{"compound": "monoclinic sodium tin selenide (Na2SnSe3)", "space_group": "#9", "method": "r²SCAN", "r2SCAN-calculated ε_inf": 4.52}
{"compound": "trigonal As2Ga2K2O7", "space_group": "#164", "method": "r²SCAN+rVV10", "density [g cm⁻³]": 3.62, "E_compound − E_competing phases [meV atom⁻¹]": 2, "E_coh [eV atom⁻¹]": 4.49}
{"compound": "KBiTeS", "space_group": "R3m", "method": "DD-RSH-CAM with spin-orbit coupling", "calculated minimum direct energy gap less the fundamental gap with the dielectric-dependent range-separated hybrid DD-RSH-CAM [eV]": 0.00}
{"compound": "tetragonal bismuth fluoride (BiF5)", "space_group": "#87", "method": "r²SCAN+rVV10", "lowest optical phonon frequency [cm⁻¹]": 118, "max. Gamma-point phonon frequency (incl. LO/TO splitting) [cm⁻¹]": 627, "total width Δω of the hyperbolic spectral ranges [cm⁻¹]": 228, "frequency of the softest polar mode [cm⁻¹]": 118}
{"compound": "trigonal lithium copper silicide (Li15Cu8Si6)", "space_group": "#147", "method": "BEEF-vdW", "cell volume per atom [Å³ per atom]": 14.0}
{"compound": "triclinic Na4O5Te", "space_group": "#2", "method": "r²SCAN, of the electrons alone, at long wavelengths", "optical index n": 1.692, "birefringence δ": 0.081}
{"compound": "tetragonal barium oxide (BaO)", "space_group": "#129", "experiment": "BaO (Fm-3m): highest zone-centre phonon 146 cm⁻¹ (infrared TO mode)", "method": "r²SCAN", "remark": "without LO-TO splitting", "highest phonon wavenumber at q = 0 (without LO–TO splitting) [cm⁻¹]": 299}
{"compound": "cubic platinum tin selenide (PtSnSe)", "space_group": "#198", "method": "r²SCAN", "E_form [eV atom⁻¹]": -0.63}